compound, space group, case, theory, remark, result, observed
titanite-type CaSi2O5, C2/c, -, AM05, -, lattice constant a 6.382 Å; lattice constant b 8.398 Å; lattice constant c 6.593 Å; cell angle β 113.61 degrees, "a = 6.342 Å (single crystal, single-crystal X-ray diffraction at room pressure, on the paper's own axes)"
MnNb2O6, Pbcn, -, HSEsol, -, calculated band gap 3.60 eV, -
Mg3Al2Si3O12 garnet, -, -, r2SCAN+rVV10, -, isotropic shear modulus 96.2 GPa; isotropic Young's modulus 245 GPa; isotropic Poisson's ratio 0.272; elastic constant C11 308 GPa; elastic constant C12 114 GPa; elastic constant C13 114 GPa, "shear modulus = 89 GPa (pyrope, garnet, single crystal, 298 K), Poisson's ratio = 0.28 (pyrope garnet), C11 = 296.2 GPa (garnet, Brillouin scattering), C12 = 117 GPa (pyrope, garnet, single crystal, 298 K)"
Ni2SiO4, Fd-3m, -, r2SCAN+rVV10, -, elastic constant C33 384 GPa; elastic constant C44 104 GPa; elastic constant C66 104 GPa, "C44 = 106 GPa (spinel, single crystal, 298 K)"
Tl4CdI6, P4/mnc, r2SCAN+rVV10 optimized structure, DD-RSH-CAM with spin-orbit coupling, -, calculated band gap 2.60 eV, band gap = 2.8 eV (direct)
EuMg2Sb2, P-3m1, -, B3LYP, in its own antiferromagnetic order, magnetic moment 0.00 μB/atom, "saturation moment per atom = 1.4 μB (trigonal CaAl2Si2-type, single crystal, in a saturating field, 1.8 K, isothermal magnetization up to 5.5 T)"
forsterite (Mg2SiO4), Pnma, r2SCAN-optimized structure, G0W0 from PBE, -, calculated band gap 8.00 eV, "band gap = 8.7 eV (forsterite, 300 K, normal-incidence specular reflectance)"
Ca3Fe2Si3O12, Ia-3d, -, BLYP, -, volume 11.6 Å³/atom, "volume = 10.97 Å³/atom (293 K, diffraction)"
CdI2-type TiCl2, -, -, vdW-DF3-opt2, -, lattice constant a 3.248 Å; lattice constant c 6.233 Å, "a = 3.561, c = 5.875 Å"
CrSi, P2_13, -, "PET-OMATPES (a learned potential that was trained on r2SCAN), at its own relaxed structure and not DFT's", -, formation energy -0.27 eV/atom, "formation enthalpy = -53.3 kJ/mol (298 K, Knudsen effusion mass spectrometry)"
B1 CsF, -, -, r2SCANh, -, electronic permittivity 2.24, electronic permittivity = 2.16
α-VIr, Cmmm, -, RPBE, -, volume 14.0 Å³/atom, volume = 13.67 Å³/atom (diffraction)